Q: What does HSE give for Ge1 Rb2 S4 Zn1 (I-42m)?
A: The theoretical band gap E$_g$ is 3.82 eV.

Task: estimate the LDA result for triclinic Ti$_2$S$_4$Br$_3$Cl (P1, triclinic) (remark: doubtful).
Answer: CBM effective mass 2.16 mₑ

Task: estimate the MS-B86bl result for AgAs3O6 (P2/m).
Answer: density of electronic states g(E) within roughly 0.2 eV on either side of the Fermi level 0.254 states/eV per atom

Task: estimate the r²SCAN+D4 result for tetragonal Sr$_3$MgIn$_2$ (P4/mmm, tetragonal).
Answer: density of electronic states g(E) within roughly 0.2 eV on either side of the Fermi level 0.601 states/eV per atom

Task: estimate the PET-OMat-S (machine-learned potential) result for NbMo2Al9 (Fmmm) (remark: doubtful: the cell and its end members may not have kept one structure).
Answer: enthalpy of mixing ΔH$_{mix}$ from the I4/mmm end members NbAl$_3$ and MoAl$_3$ -7.500 meV per atom

Task: estimate the r²SCAN result for orthorhombic MgZnSSe (Pmm2, orthorhombic) (+1% biaxial strain in the (001) plane).
Answer: mean atomic volume 22.9 Å^3/atom

Q: What does optPBE-vdW give for cubic NbMnFeSn (F$\bar{4}$3m, cubic) (remark: without LO-TO splitting)?
A: The highest optical phonon frequency at Γ is 259 cm^-1.

Task: estimate the MS1 result for monoclinic BiSb$_3$O$_8$ (C2, monoclinic) (+2% biaxial strain in the (001) plane).
Answer: theoretical lowest direct band-gap energy E$_{dir}$ 2.634 eV

Q: What does r²SCAN give for trigonal Ti$_2$NbAl$_3$ (P$\bar{3}$m1, trigonal)?
A: The E$_f$ is -0.31 eV per atom.

Q: What does GGA-PBEsol give for orthorhombic RbInBr$_3$ (Imm2, orthorhombic)?
A: The bulk modulus is 6 GPa.

Task: estimate the HSE result for orthorhombic KInP$_2$S$_6$ (Imm2, orthorhombic).
Answer: theoretical band gap E$_g$ 2.23 eV

Q: What does OFR2 give for tetragonal Mn$_3$Fe$_2$ (P4/mmm, tetragonal) (remark: doubtful)?
A: The density of electronic states g(E) within roughly 0.2 eV on either side of the Fermi level is 1.095 states/eV per atom, the spin polarization around the Fermi energy is 68.82 % and the largest atomic spin magnetic moment is 2.285 Bohr magnetons.

Task: estimate the GGA-PBEsol result for ZnAl2SeTe3 (P1).
Answer: bulk modulus 36 GPa

Q: What does HISS give for Y3C (Immm)?
A: The lowest optical-branch frequency at the BZ center (negative for an imaginary mode) is 121.8 cm^-1.

Q: What does LDA (VWN) give for tetragonal BaZn$_2$AgSi (I4mm, tetragonal) (on the lattice of BaMg2AgSi)?
A: The density of electronic states g(E) within roughly 0.2 eV on either side of the Fermi level is 0.444 states/eV per atom.

Measurements on TiTe (P63/mmc) find a volume of 20.34 Å³/atom (diffraction).
Task: estimate the r²SCAN result for TiTe (P-6m2).
Answer: mean atomic volume 21.3 Å^3/atom

Q: What does MGGAC give for cubic Co$_3$Si (Pm$\bar{3}$m, cubic) (+1.5% biaxial strain in the (111) plane, other dimensions held)?
A: The density of electronic states g(E) within roughly 0.2 eV on either side of the Fermi level is 0.695 states/eV per atom, the average Fermi velocity is 2.997 10⁵ m/s, the spin polarization around the Fermi energy is -17.20 % and the largest atomic spin magnetic moment is 1.453 Bohr magnetons.

Q: What does rev-vdW-DF2 give for trigonal HfZrSe$_3$Te (P3m1, trigonal)?
A: The density of electronic states g(E) within roughly 0.2 eV on either side of the Fermi level is 0.202 states/eV per atom.

Task: estimate the SevenNet-0 (machine-learned potential) result for MoGeO2 (R-3m) (remark: doubtful: it relaxed to a cell whose proportions differ from the given one's by over 8%; without LO-TO splitting).
Answer: highest optical phonon frequency at Γ 578 cm^-1

Task: estimate the GGA-PBEsol result for monoclinic MgPb$_2$SnS$_4$ (C2/m, monoclinic) (at 3 GPa) (remark: doubtful: the gap is so narrow that the bands may be crossed or inverted).
Answer: theoretical band gap E$_g$ 0.10 eV

Q: What does r²SCAN+D3(BJ) give for 2H-SnS2 (P-3m1) (-3% biaxial strain in the (0001) plane)?
A: The energy difference ΔE with respect to the unstrained lattice is 23.17 meV per atom and the ⟨σ$_∥$⟩ (tension positive) is -5.593 GPa.

Task: estimate the HSE result for trigonal Hf$_2$SnS$_6$ (P$\bar{3}$m1, trigonal).
Answer: theoretical band gap E$_g$ 1.88 eV

Q: What does GGA-PBEsol give for TiZr3Nb2N6 (P-6m2)?
A: The bulk modulus is 290 GPa.

Task: estimate the MN15-L result for monoclinic Fe$_5$Ga (C2/m, monoclinic) (+2.4% uniaxial strain along [010]).
Answer: theoretical band gap E$_g$ 0.00 eV

Task: estimate the HSE result for orthorhombic ZnHg$_3$S$_4$ (Amm2, orthorhombic).
Answer: theoretical band gap E$_g$ 0.89 eV

Q: What does MACE-MPA-0 (machine-learned potential) give for tetragonal AgAl (P4/mmm, tetragonal)?
A: The E$_f$ is -0.02 eV per atom.

Q: What does HSE give for tetragonal Sr$_3$MgAg$_2$ (P4/mmm, tetragonal)?
A: The theoretical band gap E$_g$ is 0.00 eV.

Q: What does r²SCAN give for trigonal BaMgPd$_2$Cd$_2$ (P$\bar{3}$m1, trigonal)?
A: The theoretical band gap E$_g$ is 0.00 eV.

Task: estimate the r²SCAN result for orthorhombic CsRb$_2$MgI$_5$ (Immm, orthorhombic).
Answer: CBM effective mass 0.43 mₑ

Task: estimate the GGA-PBEsol result for monoclinic yttrium orthoniobate (YNbO$_4$) (P2/c, monoclinic) (at 2.5 GPa).
Answer: total (electronic + ionic) dielectric constant 16.9

Q: What does GGA-PBEsol give for orthorhombic VW$_2$MoSi$_8$ (Pmmm, orthorhombic)?
A: The mean atomic volume is 13.1 Å^3/atom.

Q: What does r²SCAN+D3(BJ) give for trigonal InGa$_3$Te$_3$Se (P3m1, trigonal) (-1.5% biaxial strain in the (0001) plane)?
A: The energy difference ΔE with respect to the unstrained lattice is 4.140 meV per atom and the ⟨σ$_∥$⟩ (tension positive) is -1.497 GPa.